MgTaRu2 (Fm-3m); vdW-DF3-opt2; C44 93.71 GPa; Poisson's ratio (Hill) 0.304; longitudinal sound velocity vl (polycrystalline) 5.453 km/s; polycrystalline shear wave velocity 2.895 km/s; ΘD (elastic) 390.1 K
FeNi5As (P4/mmm); PET-OMat-S (machine-learned potential); C44 93.14 GPa; Poisson's ratio (Hill) 0.321; longitudinal sound velocity vl (polycrystalline) 5.628 km/s; polycrystalline shear wave velocity 2.888 km/s; ΘD (elastic) 419.4 K
SrCu2GeSe4 (I-42m); SevenNet-l3i5 (machine-learned potential); C44 11.65 GPa; Poisson's ratio (Hill) 0.381; longitudinal sound velocity vl (polycrystalline) 3.236 km/s; polycrystalline shear wave velocity 1.418 km/s; ΘD (elastic) 164.8 K; vs measured: SrCu2GeSe4 (Ama2): Debye temperature 240 K (polycrystal, calorimetric, Cp/T against T^2)
MgGa2HfO6 (R3); SevenNet-0 (machine-learned potential); C44 57.67 GPa; Poisson's ratio (Hill) 0.320; longitudinal sound velocity vl (polycrystalline) 6.072 km/s; polycrystalline shear wave velocity 3.121 km/s; ΘD (elastic) 469.8 K